Crystal, Symmetry, System, experiment, Theory, Remark, Result
MgRuGa intermetallic, I4mm, -, -, HISS, -, volume 15.2 Å³/atom
Ba2MgBi2 intermetallic, Cmc21, -, -, r²SCAN, -, lowest optical phonon at the zone centre (negative if imaginary) 41.28 cm⁻¹; mean lattice thermal conductivity at 300 K 1.373 W/(m K); mean lattice thermal conductivity at 300 K with a single isotope of each element 1.378 W/(m K)
Ca2InSbO6, C2/m, -, -, LDA, -, hole mass (harmonic mean over directions) 1.722 m_e
TeBiBr, P3m1, -, "thermal conductivity = 1.3 W/(m K) (295 K, less the electrons' part, experimental lattice part)", rev-vdW-DF2, -, lowest optical phonon at the zone centre (negative if imaginary) 71.97 cm⁻¹; mean lattice thermal conductivity at 300 K 2.070 W/(m K); lattice thermal conductivity across the c axis at 300 K 2.721 W/(m K); lattice thermal conductivity along the c axis at 300 K 0.769 W/(m K); mean lattice thermal conductivity at 300 K with a single isotope of each element 2.084 W/(m K)
NiGaSn intermetallic, F-43m, -, -, r²SCAN, without LO-TO splitting, top optical phonon 203 cm-1
MgTiN2, R-3m, at 4.5 GPa, -, r²SCAN, -, volume 9.6 Å³/atom
InGa2PBi2, I-4m2, -, -, PBEsol, "doubtful; metallic, and in good metals electrons carry most of the heat; the lattice part leaves out scattering by electrons, so may be too high", mean lattice thermal conductivity at 300 K 1.482 W/(m K); lattice thermal conductivity along the c axis at 300 K 0.952 W/(m K); mean lattice thermal conductivity at 300 K with a single isotope of each element 1.485 W/(m K)
MgO (magnesium oxide), Fm-3m, "[001], [110] shear strain component = +3%", unstrained MgO (Fm-3m): band gap = 7.7 eV (approximate), DSH, -, calculated band gap 8.34 eV
KBa2BiO (potassium barium bismuth oxide), P4/mmm, same cell size and shape as KBa2SbO, -, PBEsol0, -, calculated smallest direct gap 1.324 eV
Sb2CrO2Te3, I4/mmm, -, -, r²SCAN, -, lowest optical phonon at the zone centre (negative if imaginary) -88.49 cm⁻¹
In2PAs, P21/m, -, -, HSE06, -, calculated smallest direct gap 0.938 eV
Al2NP, R3m, -, -, LDA, -, energy of formation -0.81 eV/atom
ordered Hg0.4Cd0.6S0.8Se0.2, R3m, -, -, PET-OMat-S (machine-learned potential), -, volume 27.2 Å³/atom
Na2Fe2OTe2, I4/mmm, on the lattice of Na2Fe2OSe2, -, r²SCAN, -, density of states within about 0.2 eV of the Fermi level 0.329 states/eV per atom; spin polarisation near the Fermi level -57.43 %; largest spin moment on one atom 3.366 μB
Lu2Ti2O7 (lutetium titanium oxide), C2/m, uniaxial strain ∥ [001]: +3%, -, PET-OMat-S (machine-learned potential), -, "energy relative to the unstrained cell 5.092 meV/atom; uniaxial stress, positive in tension 3.845 GPa"
Hf2Sn, Cmmm, +1% biaxial strain in the (100) plane, -, PBEsol, without LO-TO splitting, top optical phonon 175 cm-1
ZrNb2Si2C5, P3m1, -, -, MS-PBEl, -, energy of formation 0.02 eV/atom
RuIr2Si2, P-3m1, -, -, PET-MAD-S 1.6 (machine-learned potential), -, elastic constant C44 120.4 GPa; Poisson's ratio (Hill average) 0.306; longitudinal speed of sound in a polycrystal 5.136 km/s; transverse speed of sound in a polycrystal 2.717 km/s; elastic Debye temperature 375.0 K
MgIn2SnAs4, I-42m, at 2 GPa, -, SCAN+rVV10, -, volume 26.8 Å³/atom
ordered Ga0.5Al1.5NP, Cmm2, -, -, r²SCAN, -, lowest optical phonon at the zone centre (negative if imaginary) 148.1 cm⁻¹
CuNbO3 (copper niobium oxide), C2/m, +1.5% equibiaxial strain in (100), unstrained CuNbO3 (C2/m): volume = 13.54 Å³/atom (diffraction), PET-MAD-S 1.6 (machine-learned potential), -, volume 14.0 Å³/atom
N2S3O2, C2/c, at a pressure of 6 GPa, -, r2SCAN+D3(BJ), -, volume 13.5 Å³/atom
Rb2HfIBr5, I4mm, -, -, r²SCAN, without LO-TO splitting, top optical phonon 200 cm-1
SrPt3Si2 (strontium platinum silicide), P6/mmm, -, -, PBEsol, -, bulk modulus 148 GPa